DFT results

rock-salt mercuric selenide (space group Fm3̄m, no. 225), at 3 gigapascals
functional: r²SCAN
a-axis lattice constant: 5.672 angstrom
crystallographic density Dx: 10.17 g/cm3
⟨dNN⟩: 2.836 angstrom
shortest center-to-vertex distance in the Se coordination polyhedron: 2.836 angstrom
largest Se–ligand distance in the first coordination shell: 2.836 angstrom
ΔV/V0: -3.989 %
measured: HgSe (cubic, F-43m) at ambient pressure: density 8.21 g/cm³ (298 K)

C3S2 (space group Cmce)
functional: HSE06+D3
cell volume per atom: 23.5 Å3/atom

Pb2Zn3S2Se3 (space group Imm2)
functional: AM05
E_form: -0.49 eV per atom

Ni₃PdZr₂HfSb₄ (space group Pm, no. 6), cell parameters taken from HfZr₂PdNi₃As₄
functional: HSE06
calculated E_gap: 0.00 eV

strontium metaplumbate (space group R3̄c, no. 167), cell parameters taken from SrTiO₃
functional: HSE06
calculated E_gap: 2.64 eV
measured: unstrained SrPbO3 (Pnma): band gap 1.76 eV (optical)

TaNb2WTe8 (space group Imm2)
functional: HSE06
near-Fermi-level density of states (DOS, window half-width ≈ 0.4 eV): 0.521 states/eV per atom

lanthanum cobalt copper oxide La₂CoCuO₆ (space group R3̄, no. 148)
functional: GGA-PBEsol
E_form: -2.27 eV per atom

CdMgSeTe (space group R3m, no. 160)
functional: PET-MAD-S 1.6 (machine-learned potential)
remark: without LO-TO splitting
highest Γ-point phonon frequency: 259 1/cm

LaNiAl (space group P-6m2)
functional: PBEsol+DMFT
long-time d-shell moment in the paramagnet (maximum over sites): 0.068 μB
largest instantaneous d-electron local moment: 1.002 μB
mass enhancement m*/m: 1.139

Ti-Cr-Pt compound Ti₂CrPt (space group Ama2, no. 40)
functional: r²SCAN
remark: not the ground state; doubtful
crystallographic density Dx: 9.393 g/cm3
⟨dNN⟩: 2.525 angstrom
a-axis lattice constant: 5.016 angstrom
lattice parameter b: 6.946 angstrom
c lattice constant: 6.958 angstrom
mean bond length between the Cr site and its 14 nearest neighbours: 2.874 angstrom

In2S2Te (space group R3m)
functional: rev-vdW-DF2
cell volume per atom: 25.2 Å3/atom

dimorphite (As4S3) (space group Pnma)
functional: mBEEF
CBM effective mass: 1.28 mₑ